DFT results

| Compound | Symmetry | Case | Functional | Remark | Result | experiment |
|---|---|---|---|---|---|---|
| Pb2SSe5Zr2 | Amm2 | - | DFT (PBE) | - | V/N 31.9 A^3/atom | - |
| hcp Co | - | - | DFT (PBEsol) | - | magnetic moment per atom 1.58 μ_B/atom | saturation moment per atom 1.7 μB (hcp) |
| CoMo2Ru | P4/mmm | fixed Ta2RuCo cell | DFT (PBEsol) | - | average nearest-neighbor distance 2.649 angstrom; average distance from the Mo site to its 14 nearest neighbors 2.855 angstrom | - |
| Y3ScCu4 | Im-3m | +3% biaxial strain in the (001) plane, other dimensions held | DFT-LDA | - | density of electronic states g(E) within roughly 0.2 eV on either side of the Fermi level 0.646 states/eV per atom; E_strained − E_unstrained 20.31 meV atom⁻¹; average in-plane stress (σxx + σyy)/2 (tensile > 0) 5.560 GPa | - |
| AsIn4PSb2 | P3m1 | - | PET-MAD-S 1.6 (machine-learned potential) | - | lowest zone-centre optic mode frequency (negative when imaginary) 32.30 cm⁻¹ | - |
| HfO4Sn | P-4m2 | - | DFT (PBE) | - | ρ 8.585 g cm⁻³; average nearest-neighbor distance 2.054 angstrom; lattice constant a 3.598 angstrom; c-axis lattice parameter 5.396 angstrom; average distance from the Sn site to its 4 nearest neighbors 2.060 angstrom | - |
| Ti3P-type SiTa3 | - | -0.8% strain applied along the [001] axis | PET-OMAD-S (machine-learned potential) | - | E_strained − E_unstrained 0.655 meV atom⁻¹; σ (uniaxial, tension positive) -1.655 GPa | - |
| Cl6K2PbSn | P4/mmm | - | MACE-MPA-0 (machine-learned potential) | - | V/N 35.8 A^3/atom | - |
| NiPd | R-3m | -0.75% equibiaxial strain in (0001) | DFT (PBEsol) | - | lattice constant a 2.631 angstrom; c-axis lattice parameter 12.59 angstrom; ρ 10.90 g cm⁻³; average nearest-neighbor distance 2.590 angstrom; minimum first-shell distance around Pd 2.590 angstrom; longest Pd–X distance (X = first-shell neighbor) 2.631 angstrom | - |
| HfTa2ZrSi4 | Pmm2 | +2% biaxial strain in the (001) plane, other dimensions held | DFT (PBEsol) | - | density of electronic states g(E) within roughly 0.2 eV on either side of the Fermi level 0.454 states/eV per atom | - |
| HfO6Pb2Ti | P4mm | -1.5% equibiaxial strain in (100) | DFT (PBE) | - | lowest zone-centre optic mode frequency (negative when imaginary) 34.30 cm⁻¹; average electronic part of the relative permittivity 6.402; n∞ (orientational average) 2.530 | - |
| wurtzite AlSb | P63mc | - | HSE06@PBE | - | calculated minimum direct energy gap 1.522 eV | AlSb (F-43m): smallest direct gap 2.3 eV (300 K) |
| LiLaSn2O6 | P4/mmm | - | PBE+D3 | - | calculated bandgap energy 1.19 eV | - |
| W3MoS8 | Imm2 | -2% biaxial strain in the (010) plane | DFT (PBE) | doubtful | electron effective mass m* 0.49 m₀ | - |
| Ag3BaO12V4 | Im-3 | - | r2SCAN meta-GGA | - | magnetic moment per atom 0.05 μ_B/atom | - |
| PbBiO2Cl | Cmcm | -3% biaxial strain in the (100) plane | PET-OMat-S+D3(BJ) (machine-learned potential) | - | E_strained − E_unstrained 13.69 meV atom⁻¹; average in-plane stress (σxx + σyy)/2 (tensile > 0) -3.956 GPa | - |
| GeNbO3 | Amm2 | - | LAK | - | density of electronic states g(E) within roughly 0.2 eV on either side of the Fermi level 0.371 states/eV per atom | - |
| WMoSe4 | C2/m | -1.5% uniaxial strain along [010] | PBE+D3(BJ) | - | calculated bandgap energy 0.81 eV | Mo0.5W0.5Se2 (monolayer, P63/mmc): optical gap 1.57 eV (monolayer, 300 K, photoluminescence) |
| Ba3O8SrZr2 | Amm2 | +3% strain applied along the [001] axis | DFT (PBE) | - | calculated bandgap energy 3.16 eV | - |
| β-N2SZr2 | - | - | DFT (PBEsol) | - | lowest zone-centre optic mode frequency (negative when imaginary) 73.78 cm⁻¹; average electronic part of the relative permittivity 9.754; n∞ (orientational average) 3.123 | - |
| Nb7Zr | P2/m | -0.75% equibiaxial strain in (100) | DFT (PBE) | - | calculated bandgap energy 0.00 eV | - |
| 4H-Ag | P63/mmc | +2.4% equibiaxial strain in (0001) | vdW-DF-cx | - | density of electronic states g(E) within roughly 0.2 eV on either side of the Fermi level 0.270 states/eV per atom; Fermi-surface average of vF 13.79 10⁵ m/s; average in-plane stress (σxx + σyy)/2 (tensile > 0) 4.386 GPa | - |
| rock-salt CaTe | Fm-3m | P = 0.5 GPa | DFT-LDA | - | hole effective mass (harmonic mean over directions) 0.301 m₀ | - |
| Al3Ga2In3N8 | Pm | - | r2SCAN meta-GGA | - | electron effective mass m* 0.19 m₀ | - |